Simulation summary

ordered CdSe0.5Te0.5 (space group P3m1), (0001)-plane biaxial strain: +1.5%; PBEsol (remark: doubtful: the gap is so narrow that the bands may be inverted); hole effective mass (harmonic mean over directions): 0.112 mₑ
Hf1 O8 Si1 Sn2 (space group C2); PBE (remark: doubtful); hole effective mass (harmonic mean over directions): 7.476 mₑ
Sr2HfTiO6 (space group P4/mmm), +0.5% uniaxial strain along [100]; r2SCAN (remark: doubtful); hole effective mass (harmonic mean over directions): 1.246 mₑ
rutile titanium dioxide (space group P4_2/mnm), +5.4% shear, axes [110] and [001]; GFN1-xTB (tight binding); hole effective mass (harmonic mean over directions): 0.860 mₑ; strain energy: 8.694 meV atom⁻¹; tangential stress: 5.596 GPa; vs observed: unstrained TiO2 (anatase, I41/amd): hole mass 0.8 m_e
Ge2 N4 Si1 (space group R3m), (0001)-plane biaxial strain: -0.75%; PBE; hole effective mass (harmonic mean over directions): 0.704 mₑ; strain energy: 2.209 meV atom⁻¹; half-trace of the in-plane stress tensor (compression negative): -4.756 GPa
ordered ScTa0.5Nb0.5O4 (space group P2); LDA (remark: doubtful); hole effective mass (harmonic mean over directions): 2.708 mₑ
β-yttrium disilicate; PBE; hole effective mass (harmonic mean over directions): 2.683 mₑ
ordered Hf0.5Zr0.5SiO4 (space group Amm2); r2SCAN; hole effective mass (harmonic mean over directions): 1.490 mₑ
α-sodium hydroxide (space group Cmcm), (001)-plane biaxial strain: +1.5%; SCAN; hole effective mass (harmonic mean over directions): 1.482 mₑ
ferroelectric lithium tantalate (space group R3c), uniaxial strain ∥ [11-20]: +2%; PBEsol (remark: doubtful); hole effective mass (harmonic mean over directions): 2.181 mₑ
O8 Si2 V1 Y1 (space group I-4m2), keeping the InSi2VO8 lattice; LDA; hole effective mass (harmonic mean over directions): 2.091 mₑ
K3 P1 S2 Se2 (space group Fmm2); LDA; hole effective mass (harmonic mean over directions): 1.065 mₑ
Mg1 O1 Sr1 Te1 (space group Cmcm); PBE; hole effective mass (harmonic mean over directions): 0.517 mₑ
BaGe6N8 (space group Imm2); PBEsol; hole effective mass (harmonic mean over directions): 1.242 mₑ
Ge4SSeTe2, sheet, +3% biaxial strain in its plane; rev-vdW-DF2; hole effective mass (harmonic mean over directions): 0.354 mₑ; strain energy: 12.36 meV atom⁻¹; average in-plane stress (tensile positive): 2.865 N/m
Se (space group P3121); PBE (remark: doubtful: it relaxed to a cell whose proportions differ from the given one's by over 8%); hole effective mass (harmonic mean over directions): 0.464 mₑ; G_VRH: 6.40 GPa; Young's modulus E in the Hill approximation: 15.68 GPa; C11: 7.60 GPa; C12: 2.52 GPa; vs observed: hole mass 1.4 m_e (trigonal, density-of-states), shear modulus 6.46 GPa (gray), Young's modulus 24 GPa, C11 19.8 GPa (single crystal), C12 7.1 GPa (hexagonal, single crystal, 300 K)